Calculated properties

1. ordered ZrI1.5Cl0.5 in No. 11: HISS calculated bandgap energy Eg from HISS 0.50 eV, calculated HISS minimum direct gap minus fundamental gap 0.06 eV
2. Cs3Au3As2 in No. 166: HISS calculated bandgap energy Eg from HISS 2.04 eV, calculated HISS minimum direct gap minus fundamental gap 0.02 eV
3. half-Heusler TaIrGe: HISS calculated bandgap energy Eg from HISS 1.93 eV, calculated HISS minimum direct gap minus fundamental gap 1.01 eV; vs lab value: band gap = 1.64 eV (cubic half-Heusler (LiAlSi-type), ceramic, 300 K, UV-vis diffuse reflectance)
4. Mn2F7 in No. 5: HISS calculated bandgap energy Eg from HISS 4.26 eV, calculated HISS minimum direct gap minus fundamental gap 0.01 eV